PBE run on rhombohedral LAO in R-3c finished: static k value = 29.3 [experiment: static permittivity 24.1 (single crystal, K11 and K33 about equal, at 145 GHz)]
SevenNet-0+D3(BJ) (machine-learned potential) run on Mo4Se5Te3 in Pm finished: formation enthalpy = -0.58 eV per atom
HSE06 run on Na2LiSc3S6 in P2/m finished: computed direct band gap = 0.974 eV
r²SCAN run on HfV2H4 in I41/a, -0.5% biaxial strain in the (001) plane finished: lattice strain Δd/d0 of the (001) planes = 0.557 %
optB88-vdW run on LiAlTe2 (lithium aluminum telluride) in R-3m finished: C33 = 57.83 GPa, C44 = 19.67 GPa, Poisson's ratio (Voigt–Reuss–Hill average) = 0.214, polycrystalline longitudinal elastic wave velocity vl = 3.869 km/s, S-wave velocity of the polycrystalline material = 2.334 km/s, θD^el = 262.3 K
HSE06 run on zinc-blende cadmium sulphide in F-43m, (001) biaxial strain, ε∥ = -3%, ε⊥ = 0 finished: computed band gap = 2.32 eV [experiment: unstrained CdS (sphalerite, F-43m): band gap 2.42 eV (298 K)]
PBEsol run on tetragonal zirconium oxysulfide, ε_[110] = +2%, uniaxial (remark: doubtful) finished: static k value = 22.2
SCAN run on NbRu3O8 in Cmmm (remark: doubtful: it includes the strain energy of another functional's geometry) finished: formation enthalpy = -1.62 eV per atom
HSE06@PBE run on GaAl2BN4 in Pm finished: computed direct band gap = 4.499 eV
r2SCAN+D3(BJ)-ATM run on AlCl3 in C2/m, +2.4% biaxial strain in the (001) plane finished: lowest Γ-point phonon frequency excluding acoustic modes (imaginary reported as negative) = 112.2 1/cm, average high-frequency dielectric constant = 2.895, directionally averaged long-wavelength refractive index = 1.702 [experiment: unstrained AlCl3 (C2/m): refractive index 1.56 (at 589 nm)]
PET-OMAD-S (machine-learned potential) run on aphthitalite (K3NaS2O8), (10-10)-plane biaxial strain: +2.4% finished: average volume per atom = 15.1 Å³ per atom [experiment: unstrained K3NaS2O8 (P-3m1): volume 14.59 Å³/atom (diffraction)]
r²SCAN run on 2H-silicon carbide in P63mc finished: computed band gap = 2.66 eV [experiment: band gap 3.2 eV (2H)]
PET-OMAD-S (machine-learned potential) run on InGa2Sb3 in P3m1 (remark: without LO-TO splitting) finished: highest phonon wavenumber at q = 0 (without LO–TO splitting) = 207 1/cm
LDA run on Mo5As4 in I4/m finished: computed band gap = 0.00 eV
AM05 run on zinc-blende ZnTe, (001) biaxial strain, ε∥ = +1.5%, ε⊥ = 0 (remark: doubtful) finished: average high-frequency dielectric constant = 9.363 [experiment: unstrained ZnTe (zincblende, F-43m): electronic permittivity 7.3]
SevenNet-0 (machine-learned potential) run on ZnInAlO4 in R3m finished: formation enthalpy = -2.07 eV per atom